Within r²SCAN, ordered PtGe$_{0.5}$Si$_{0.5}$ [P4/mmm] is found to have a ρ$_{0λ}$ within the basal plane of 8.990 10⁻¹⁶ Ω m² and a ρ$_{0λ}$ along c of 9.411 10⁻¹⁶ Ω m².

Within r²SCAN, ordered Hf$_{0.5}$Zr$_{0.5}$C [P4/mmm] is found to have a cell volume per atom of 12.8 Å³/atom.

NiWMoAl [F-43m] was studied in EAM (force field), where its bulk modulus equals 144 GPa.

Within vdW-DF2, tetragonal barium peroxide (+2.4% (001) biaxial strain, out-of-plane dimension fixed) (remark: without LO-TO splitting) is found to have an ω$_{max}$(Γ) of 770 cm^-1. Experimentally, unstrained BaO2 (I4/mmm) has a highest zone-centre phonon of 843 cm⁻¹ (powder, Raman).

B$_{4}$AsN$_{3}$ [P-43m] was studied in r²SCAN, where its electron effective mass equals 0.32 m_e.

hexagonal rhenium diboride (under an applied pressure of 12 GPa) was studied in GGA-PBEsol, where its ρ$_{ph}$(300 K) in the ab plane equals 10.62 μΩ cm, its c-axis ρ$_{e}$-ph at 300 K equals 2.467 μΩ cm, its electron-phonon coupling strength λ equals 0.211 and its conduction-electron mean free path at 300 K equals 20.16 nm.

Within PET-OMAD-S (machine-learned potential), BaMg2Bi2 [P-3m1] is found to have a cell volume per atom of 33.4 Å³/atom. Experimentally, it has a volume of 33.63 Å³/atom (diffraction).

BaMg$_{3}$S$_{4}$ [Pm-3m] was studied in PBE0@PBE, where its theoretical energy gap equals 2.83 eV.

Within WC, cubic zinc sulfide (+1.5% biaxial strain parallel to (001)) is found to have a hole effective mass (harmonic mean over directions) of 0.373 m_e. Experimentally, unstrained ZnS (zincblende, F-43m) has a hole mass of 0.59 m_e (300 K).

CaNi$_{2}$P$_{2}$ [I4/mmm] (fixed YNi$_{2}$P$_{2}$ cell) was studied in r²SCAN, where its ρ$_{0λ}$ along c equals 9.970 10⁻¹⁶ Ω m².

Within EAM (force field), NiAg$_{2}$Al [F-43m] is found to have a min. optical phonon freq. at Γ (imag. as negative) of 126.6 cm^-1.

Within PET-MAD-S 1.6 (machine-learned potential), BeZnS2 [P3m1] is found to have a min. optical phonon freq. at Γ (imag. as negative) of 112.3 cm^-1, an average κ$_{L}$ at 300 K of 29.20 W m-1 K-1, a κ$_{L}$ perpendicular to c at 300 K of 31.50 W m-1 K-1, a lattice contribution to the c-axis thermal conductivity at 300 K of 24.59 W m-1 K-1 and a directionally averaged lattice thermal conductivity at 300 K without isotope scattering of 31.33 W m-1 K-1.

HfIr3 [Pm-3m] (+2.4% biaxial strain in the (001) plane) was studied in GGA-PBEsol, where its density of states within about 0.2 eV of the Fermi energy equals 0.687 states/eV per atom, its average electron speed at the Fermi level equals 5.096 10⁵ m/s, its ħω_p (directional average) equals 6.090 eV, its Drude plasma frequency for light polarized in the basal plane equals 5.989 eV, its Drude plasma energy ħω_p along the c axis equals 6.286 eV and its mean ρ$_{0}$ × λ over crystal directions equals 7.928 10⁻¹⁶ Ω m².

Within GGA-PBEsol, WSiAs [P4/nmm] (fixed NbSiAs cell) is found to have a density of states within about 0.2 eV of the Fermi energy of 0.512 states/eV per atom, a ħω_p (directional average) of 4.266 eV, a Drude plasma frequency for light polarized in the basal plane of 4.299 eV, a Drude plasma energy ħω_p along the c axis of 4.200 eV, a mean ρ$_{0}$ × λ over crystal directions of 12.38 10⁻¹⁶ Ω m² and a ρ$_{0λ}$ within the basal plane of 12.31 10⁻¹⁶ Ω m².

Within GGA-PBEsol, TaRu3 [Pm-3m] is found to have a c$_{44}$ of 189.3 GPa, a ν$_{H}$ of 0.290, an isotropic aggregate V$_{P}$ of 6.000 km s⁻¹, a shear sound speed (polycrystalline) of 3.260 km s⁻¹ and a Debye characteristic temperature from elastic data of 445.9 K.

zinc-blende beryllium sulfide [F-43m] was studied in GGA-PBEsol, where its bulk modulus equals 97 GPa. As measured, BeS (F-43m) has a bulk modulus of 105 GPa.

Within GGA-PBEsol, hcp Cd [P63/mmc] (+4.5% shear strain between [0001] and [11-20]) (remark: without LO-TO splitting) is found to have an ω$_{max}$(Γ) of 105 cm^-1.

Within MACE-MPA-0 (machine-learned potential), RuRhAl$_{2}$ [P4/mmm] is found to have a cell volume per atom of 13.5 Å³/atom.

Within GGA-PBEsol, PtCuAl [P3m1] is found to have a bulk modulus of 170 GPa.

TaRhRu2 [P4/mmm] was studied in r²SCAN, where its mean ρ$_{0}$ × λ over crystal directions equals 5.886 10⁻¹⁶ Ω m², its ρ$_{0λ}$ within the basal plane equals 5.791 10⁻¹⁶ Ω m², its ρ$_{0λ}$ along c equals 6.086 10⁻¹⁶ Ω m², its ν$_{H}$ equals 0.287, its isotropic aggregate V$_{P}$ equals 5.932 km s⁻¹ and its shear sound speed (polycrystalline) equals 3.243 km s⁻¹.

Within LDA, zinc-blende AlP [F-43m] is found to have a theoretical energy gap of 1.42 eV. In the lab, AlP (F-43m) shows a band gap of 2.42 eV (zincblende, 300 K, indirect).

CaAs2O6 [P-31m] was studied in HSE06@PBE, where its theoretical energy gap equals 5.38 eV.

Within WC, HInO$_{2}$ [Pmn2$_{1}$] is found to have a theoretical energy gap of 1.82 eV. In the lab, it shows an optical gap of 3.7 eV (at an unstated temperature, by diffuse reflectance, on a powder).

Within GGA-PBEsol, 3C-SiC [F-43m] (-0.5% biaxial strain in the (001) plane) is found to have a min. optical phonon freq. at Γ (imag. as negative) of 793.1 cm^-1.

SnGe$_{4}$C [I-4m2] was studied in LAK, where its density of states within about 0.2 eV of the Fermi energy equals 0.122 states/eV per atom.

BaCO$_{3}$ (barium carbonate) [R3m] (uniaxial strain ∥ [0001]: +4.5%) was studied in GGA-PBEsol, where its Voigt–Reuss–Hill shear modulus equals 23.68 GPa, its VRH-averaged elastic modulus E equals 61.12 GPa, its c$_{11}$ equals 117.0 GPa, its c$_{12}$ equals 42.66 GPa and its c$_{13}$ equals 33.75 GPa.

VTa3N4 [P-6m2] was studied in GGA-PBEsol, where its Voigt–Reuss–Hill shear modulus equals 253.3 GPa, its VRH-averaged elastic modulus E equals 613.6 GPa, its c$_{11}$ equals 658.6 GPa, its c$_{12}$ equals 203.9 GPa, its c$_{13}$ equals 152.8 GPa and its c$_{33}$ equals 865.6 GPa.

Within r²SCAN+rVV10, LaYRu$_{6}$B$_{4}$ [P6/mmm] is found to have a theoretical energy gap of 0.00 eV.

VWCP [R3m] was studied in GGA-PBEsol, where its min. optical phonon freq. at Γ (imag. as negative) equals 201.4 cm^-1, its ρ$_{ph}$(300 K) in the ab plane equals 34.94 μΩ cm, its c-axis ρ$_{e}$-ph at 300 K equals 53.50 μΩ cm, its electron-phonon coupling strength λ equals 0.630 and its conduction-electron mean free path at 300 K equals 3.785 nm.

TiN (titanium nitride) (uniaxial strain ∥ [001]: +1.2%) was studied in MEAM (force field), where its ΔE vs. the undeformed cell equals 2.465 meV per atom and its uniaxial normal stress (compression negative) equals 6.860 GPa.

CaMg$_{2}$As$_{2}$ [P-3m1] was studied in GW (G0W0@LDA), where its theoretical min. direct gap equals 2.276 eV.

Within GGA-PBEsol, MgAgSb [F-43m] (at 6 GPa) is found to have a density of states within about 0.2 eV of the Fermi energy of 0.143 states/eV per atom, a Voigt–Reuss–Hill shear modulus of 25.96 GPa, a VRH-averaged elastic modulus E of 71.37 GPa, a c$_{11}$ of 113.3 GPa, a c$_{12}$ of 85.87 GPa and a c$_{44}$ of 39.74 GPa. Experiment gives MgAgSb (I-4c2) a Young's modulus of 55 GPa (polycrystal, nanostructure, indentation).